Q: What does HSE06@PBE give for orthorhombic BrF3 [Cmc2_1] (+1% (001) biaxial strain)?
A: The theoretical bandgap energy is 3.76 eV.

Q: What does PBEsol+D3 give for bütschliite CaK2C2O6 (+3% uniaxial deformation along [1-100])?
A: The theoretical bandgap energy is 4.25 eV.

Q: What does HSE06@PBE give for Ga2YBN4 [Pm]?
A: The theoretical bandgap energy is 2.56 eV.

Q: What does HSE06@PBE give for orthorhombic Zr2HfBa3O9 [Cmmm] (+1.5% (001) biaxial strain)?
A: The theoretical bandgap energy is 5.01 eV.

Task: estimate the HSE06@PBE result for AgNbO3 [P4/mbm].
Answer: theoretical bandgap energy 3.00 eV
When AgNbO3 (perovskite) is measured, the band gap is 2.7 eV (approximate value).

Task: estimate the HSE06@PBE result for orthorhombic PbCsF3 [Amm2].
Answer: theoretical bandgap energy 4.19 eV

Task: estimate the PBEsol result for a 2D form of WSeTe.
Answer: theoretical bandgap energy 1.27 eV

Q: What does GW (G0W0@PBE) give for trigonal ordered In0.5Ga0.5P [P3m1] ([11-20]–[1-100] shear strain: +4.5%)?
A: The theoretical bandgap energy is 1.22 eV.
In experiments on unstrained In0.5Ga0.5P (alloy, F-43m), the band gap is 1.9 eV (298 K, direct, disordered, lattice-matched to GaAs, spectroscopic ellipsometry).

Q: What does PBE+D3(BJ) give for orthorhombic SnZn2O4 [Pbam] (+0.5% (001) biaxial strain)?
A: The theoretical bandgap energy is 1.36 eV.

Task: estimate the rev-vdW-DF2 result for 2H-MoTe2 ([11-20] axis strained by +2%, remaining dimensions unchanged).
Answer: theoretical bandgap energy 0.67 eV
As measured, unstrained MoTe2 (2H, P63/mmc) has a band gap of 1.0 eV (indirect, bulk).

Task: estimate the HSEsol result for hexagonal WSSe [P-6m2].
Answer: theoretical bandgap energy 1.32 eV
Experimentally, WSSe (P3m1) has an optical gap of 1.9 eV (film, 1 layer, 0 K, photoluminescence).

Task: estimate the PBE+D3(BJ) result for ZrPtS2Se2 [Pm].
Answer: theoretical bandgap energy 0.34 eV